Hg2Cd3STe4 (P1, #1) by Stillinger-Weber (force field) → lowest Γ-point phonon frequency excluding acoustic modes (imaginary reported as negative) 38.83 cm^-1
InRu3Sc4 (P4/mmm, #123), neutral Ru-site vacancy (VRu) (site 2 of 3), periodic cell with 32 atoms by r2SCAN → average outward breathing displacement of the defect's nearest neighbours 0.043 Å, displacement d_max of the most displaced host atom 0.094 Å
Tl5BiTe4 (C2/m), (100) surface, 9.6 Å film by HSE06 → electron affinity χ 3.1 eV
RbO2, (100) film, about 10 Å thick by PBEsol → length of lattice vector a 4.072 Å, unit-cell parameter b 6.809 Å, mean NN distance 1.806 Å, height difference Δz between the highest and lowest atoms 8.067 Å
InCaN (P4/nmm, #129), (100)-oriented surface, 10.9 Å thin film by optB88-vdW → electronic density of states near the Fermi level (within about 0.2 eV) 0.162 states/eV per atom
CrMg2SrN4 (Pmn21, #31), (010)-oriented surface, 11.2 Å thin film by r2SCAN → E_surf 1.2 J/m^2
LaIrAl (Pnma), (010) surface, 8.5 Å film by r2SCAN → E_surf 1.2 J/m^2
AgScBa2O4 (P4/mmm, #123), Sc-site Cd (CdSc), 1 of 4 replaced by PBEsol → substitutional energy 7.9 eV
YbCs2Br4 (I4/mmm, #139) by PBEsol → θ_D from elastic constants 127.0 K
PtCaGe (P213, #198) by r2SCAN → atomic volume 22 Å3/atom; vs lab value: PtCaGe (Pnma): volume 19.59 Å³/atom (diffraction)
rocksalt AlN, Al-site Pd (PdAl), 1 of 27 replaced by PBEsol → net spin magnetisation per cell 1 Bohr magnetons, maximum site-projected spin moment 0.502 Bohr magnetons
Al3AuSc2 (P63/mmc, #194) by PET-OMAD-S (machine-learned potential) → K_0 95 GPa
SnGe5Si2 (Pmm2, #25) by HISS → calculated maximum gap around the Fermi energy 0.843 eV, calculated highest occupied to lowest unoccupied eigenvalue gap 0.843 eV
Hf5TiC3N3 (P3m1), O substituting for C (site 1 of 3), 1 in 9 by PBEsol → electronic density of states near the Fermi level (within about 0.4 eV) 0.270 states/eV per atom
chalcopyrite CuBSe2, B-site Cr (CrB), 1 of 10 replaced by r2SCAN → net spin magnetisation per cell 3 Bohr magnetons, maximum site-projected spin moment 3.152 Bohr magnetons
Cu2AgLiBa2As4 (P-4m2, #115) by PBEsol+D3(BJ) (remark: doubtful: it includes the strain energy of another functional's geometry) → excess enthalpy over a mechanical mixture of P4/nmm BaAgCuAs2 and P4/nmm BaLiCuAs2 -15.44 meV per atom
Np2SO (P4/mmm) by PBEsol → atomic volume 17 Å3/atom
Pd13Fe3 (Amm2, #38), Pd-site Pt (PtPd) (site 3 of 7), 1 of 26 replaced by r2SCAN → electronic density of states near the Fermi level (within about 0.4 eV) 0.736 states/eV per atom, spin polarization near E_F -45.86 %, net spin magnetisation per cell 28.76 Bohr magnetons, maximum site-projected spin moment 3.581 Bohr magnetons
Mo13Ta3 (Amm2, #38), Ta-site Sc (ScTa) (site 1 of 2), 1 of 6 replaced by HSE06 → electronic density of states near the Fermi level (within about 0.4 eV) 0.420 states/eV per atom
TiZr4Hf3N8 (R-3m, #166), N-site Cl (ClN) (next to 3 Hf and 3 Zr), 1 of 16 replaced by HSE06 → electronic density of states near the Fermi level (within about 0.4 eV) 0.287 states/eV per atom
BiAgSr (R-3m, #166), (11-20)-oriented surface, 5.0 Å thin film by PBEsol → electronic density of states near the Fermi level (within about 0.2 eV) 0.131 states/eV per atom
GaSiO3 (P-31m, #162), (11-20)-oriented surface, 4.7 Å thin film by HSEsol (remark: doubtful: the cells may differ in a second way, such as a distortion that only some of them made, so their differences needn't come from the stated change) → calculated bandgap 4.7 eV
CuAuSr2 (P21/m, #11), (100)-oriented surface, 11.5 Å thin film by LDA (remark: doubtful: it includes the strain energy of another functional's geometry) → E_surf 0.6 J/m^2
IrThSi3 (I4mm, #107), neutral Th-site vacancy (VTh), periodic cell with 25 atoms by r2SCAN → average outward breathing displacement of the defect's nearest neighbours -0.049 Å, displacement d_max of the most displaced host atom 0.101 Å
alpha-V2Zn3O8, vanadium-site Bi (Bi_V), 1 of 4 replaced by PBEsol → substitutional energy 6.5 eV
PdHfSi (P31m, #157), neutral antisite Pd on the Si sublattice (PdSi) (next to 3 Hf and 6 Pd), periodic cell with 27 atoms by HISS (remark: doubtful: the average over energy may be far from the value at the Fermi level itself, and can even change the other way) → electronic density of states near the Fermi level (within about 0.4 eV) 0.266 states/eV per atom
InNi2PdSb (P3m1, #156), (11-20)-oriented surface, 4.2 Å thin film by PBEsol → E_surf 1.2 J/m^2
SnCdAg2Te4 (Fmm2, #42) by HSE06 → calculated bandgap 0.6 eV
Ti2As (Pnma, #62), (001)-oriented surface, 4.1 Å thin film by r²SCAN+SOC (remark: doubtful: it includes the strain energy of another functional's geometry) → E_surf 1.9 J/m^2
Ni3Pd2Co2 (R3m, #160), Co-site Rh (RhCo) (next to 6 Co, 3 Ni and 3 Pd), 25% Rh substitution by PBEsol → spin polarization near E_F -50.48 %, net spin magnetisation per cell 10.54 Bohr magnetons, maximum site-projected spin moment 1.868 Bohr magnetons
A15 AuTa3, Ta-site Cu (CuTa), 1 of 24 replaced by HSE06 → electronic density of states near the Fermi level (within about 0.4 eV) 0.758 states/eV per atom
Rh6Mg5Si (Cmmm, #65), (010)-oriented surface, 19.3 Å thin film by SOGGA → vacuum work function 4.1 eV